Computed values

1. Li2Zn3SiAs4 (space group I-42m): DFT-r2SCAN theoretical band gap 1.1 eV
2. AsTe4I (space group P3m1): r2SCAN+rVV10 effective hole mass mh* along the direction of largest mass 0.83 m_e, energy separation between the highest and second-highest valence bands at the VBM k-point 0.50 eV, minimum energy separation to the next conduction band for states near the CBM 0.35 eV, smallest energy separation to the next band among states near the valence band maximum 0.34 eV, max(⟨me*⟩, ⟨mh*⟩) 0.54 m_e
3. Rb2ThTe3 (space group Cmc21): the learned potential PET-MAD, at its own relaxed structure and not DFT's V0 (MLIP-relaxed structure) 48.25 Å³/atom, MLIP formation energy (MLIP-relaxed structures) -1.359 eV atom⁻¹, MLIP energy above competing phases (MLIP-relaxed structures) 151 meV per atom
4. Sr2CaWO6 (space group P21/c): DFT-r2SCAN average volume per atom 14 Å³/atom; vs experiment: volume = 13.84 Å³/atom (293 K, diffraction)
5. Rb2HfSe3 (space group C2/m): r2SCAN+rVV10 theoretical density 4.45 g/cm³, energy relative to competing phases 80 meV per atom, E_coh per atom 4.23 eV atom⁻¹
6. Y2MgRu2 (space group Immm): DFT-r2SCAN width of the hyperbolic energy window 0.00 eV, metric chroma (C*) 5, color coordinate L* 77, redness (a*) 4, colour coordinate b* -2, lowest plasma energy ħω_p over all polarisations 2.90 eV
7. KTeO3 (space group Fm-3m): DFT-r2SCAN average volume per atom 14 Å³/atom
8. AcNi2Bi2 (space group P4/nmm): DFT-r2SCAN average volume per atom 23 Å³/atom
9. defect chalcopyrite CdGa2S4: r2SCAN+rVV10 pressure coefficient of the mean refractive index 12.69 10⁻³ per GPa, maximum stress-optic coefficient 31.43 per TPa, maximum acousto-optic figure of merit M2 for longitudinal waves 11.3 10⁻¹⁵ s³/kg
10. LiSbO2 (space group C2/c): DFT-r2SCAN E_f -1.7 eV atom⁻¹
11. CaCo2PtO6 (space group C2): DFT-r2SCAN theoretical density 6.29 g/cm³, energy relative to competing phases 11 meV per atom, E_coh per atom 4.98 eV atom⁻¹
12. CaNiAs (space group P63/mmc): DFT-r2SCAN average volume per atom 19 Å³/atom
13. PbGeBr2Cl2 (space group Pm): r2SCAN+rVV10 min. optical phonon freq. (Γ point) 45 cm-1, highest zone-centre vibrational frequency including the LO shift 277 cm-1, combined spectral width of the hyperbolic regions 173 cm-1, lowest IR-active phonon frequency 45 cm-1
14. alpha-HfNI: r2SCAN+rVV10 theoretical density 7.45 g/cm³, energy relative to competing phases -118 meV per atom, E_coh per atom 5.99 eV atom⁻¹
15. LiZrNSe (space group Pmmn): r2SCAN, of the electrons alone index of refraction 2.632, double refraction 0.460
16. delafossite CuCoO2 (space group R-3m): r2SCAN+U theoretical density 6.54 g/cm³, energy relative to competing phases -11 meV per atom